Task: estimate the DFT (r2SCAN) result for the (001) Cu6Al19Se32 surface (space group P-42m, tetragonal) (slab: large).
Answer: adsorption energy of F by r2SCAN -0.59 eV

Task: estimate the DFT (r2SCAN) result for the (100) LaRhSi3 surface (space group I4mm, tetragonal).
Answer: work function 3.85 eV

Q: What does hybrid DFT (HSE06) give for SrSb3S3Br5 (space group P1, triclinic)?
A: The calculated least direct gap is 2.58 eV and the calculated band gap with spin-orbit coupling is 2.41 eV.

Task: estimate the DFT (r2SCAN) result for Nb3IrB4 (space group P-6m2, hexagonal).
Answer: energy of formation -0.69 eV/atom

Q: What does DFT (r2SCAN) give for MgMnN2 (space group I-42d, tetragonal)?
A: The net moment is 0.00 μB/atom.

Q: What does DFT (r2SCAN) give for Ga2Ti4N3 (space group R-3m)?
A: The bulk modulus is 185 GPa.

Task: estimate the r2SCAN+rVV10 result for CsBOTe (space group R-3c).
Answer: calculated band gap 3.02 eV

Q: What does DFT (r2SCAN) give for the (112) Ta2Re surface (space group I4/mmm, tetragonal)?
A: The work function is 3.78 eV.

Q: What does DFT (r2SCAN) give for Hf15Ti7RuWO48 (space group Cmm2, orthorhombic)?
A: The net moment is 0.00 μB/atom.

Q: What does DFT (r2SCAN) give for Ni2Sn5 (space group P-3m1, trigonal)?
A: The bulk modulus is 71 GPa.

Task: estimate the DFT (r2SCAN) result for Ba3GaO (space group Pm-3m, cubic).
Answer: density 5.16 g/cm³, energy above competing phases 23 meV/atom, cohesive energy 3.65 eV/atom and states at Fermi level 0.70 per eV per atom

Q: What does DFT (r2SCAN) give for Zr23Sn8RuO64 (space group P-42m, tetragonal)?
A: The energy of formation is -3.13 eV/atom.

Task: estimate the DFT (r2SCAN) result for the (001) ZnGa4GeSi3O15 surface (space group P21/m, monoclinic).
Answer: ionization energy 8.13 eV

Task: estimate the DFT (r2SCAN) result for the (111) TaW surface (space group Cmmm, orthorhombic).
Answer: work function 4.81 eV

Task: estimate the r2SCANh result for Ca15Zn4BeO20 (space group P1).
Answer: calculated band gap 4.13 eV

Q: What does r2SCAN+rVV10 give for MgAgAs-type ErNiSb?
A: The shear modulus is 69 GPa and the Young's modulus is 170 GPa.

Q: What does DFT (r2SCAN) give for KPa2P3 (space group P-3m1, trigonal)?
A: The density is 6.41 g/cm³, the energy above competing phases is 36 meV/atom, the cohesive energy is 5.13 eV/atom and the states at Fermi level is 0.76 per eV per atom.

Task: estimate the hybrid DFT (HSE06) result for Li9Ag3As4 (space group I-42m, tetragonal).
Answer: calculated band gap 1.09 eV

Task: estimate the r2SCAN+rVV10 result for HfTeSe (space group C2/m).
Answer: volume 28.3 Å³/atom

Task: estimate the DFT (r2SCAN) result for the (100) K2Nb5O9 surface (space group P4/mmm, tetragonal).
Answer: surface energy 1.13 J/m2

Q: What does DFT (r2SCAN) give for SiC (space group Aem2, orthorhombic)?
A: The volume is 11.0 Å³/atom.
As measured, SiC (R3m) has a volume of 10.33 Å³/atom (diffraction).

Q: What does r2SCAN+rVV10 give for Na2(BH4)Br (space group I41/a, tetragonal)?
A: The energy of formation is -0.74 eV/atom.

Q: What does r2SCAN+rVV10 give for the (310) BaIr4Sb12 surface (space group Im-3, cubic)?
A: The work function is 4.38 eV.

Task: estimate the DFT (r2SCAN) result for Cu2MgGeO4 (space group P2/c, monoclinic).
Answer: volume 10.9 Å³/atom

Q: What does DFT (r2SCAN) give for a dilute Cu solute in MoRe4C3 (space group P-6m2, hexagonal)?
A: The heat of solution of Cu is 2.81 eV, the heat of solution of Cu at saturation is 2.81 eV, the change of volume by one atom of Cu is -1.0 Å³ and the excess of the heat at saturation over that from the element is 0.00 eV.

Q: What does DFT (r2SCAN) give for KMnSe2 (space group I-42d, tetragonal) (remark: the magnetic order is undecided)?
A: The largest atomic moment is 3.83 μB, the magnetisation is 0.42 T, the size of the spin polarisation at Fermi level is 100 % and the lead of parallel spins over the best other order is 1.8 meV per magnetic atom.

Task: estimate the DFT-PBEsol result for K5As4 (space group C2/m, monoclinic).
Answer: volume 31.5 Å³/atom

Q: What does r2SCAN+rVV10 give for ordered Gd2In0.5Al1.5TaO8 (space group P21, monoclinic) (remark: the magnetic order is undecided)?
A: The net moment is 0.00 μB/atom.

Q: What does RPBE give for FeNiPt (space group Imm2) (face: (1 1 0)) (remark: on (110))?
A: The potential of zero charge in RPBE is 0.12 V and the double layer's capacitance in RPBE is 17.5 μF/cm².

Q: What does DFT (r2SCAN) give for Nd8SiO4(AsO4)7 (space group I222)?
A: The shear modulus is 45 GPa and the Young's modulus is 121 GPa.

Q: What does DFT (r2SCAN) give for the (11-1) surface of baddeleyite-type TiO2 (space group P21/c)?
A: The ionization energy is 7.37 eV.
As measured, TiO2 (anatase, I41/amd) has an ionisation energy of 7.3 eV (valence band maximum relative to vacuum).

Q: What does DFT (r2SCAN) give for YPa3Pt4 (space group P-1, triclinic)?
A: The shear modulus is 38 GPa and the Young's modulus is 104 GPa.